Q: What does LDA+U give for VScO4 in Cmcm?
A: The theoretical Eg is 3.08 eV.
Experimentally, VScO4 (I41/amd) has an optical gap of 3.49 eV (77 K, lowest band of the luminescence excitation spectrum).

Task: estimate the PET-OMat-S (machine-learned potential) result for WGe5C6 in C222.
Answer: bulk modulus K 160 GPa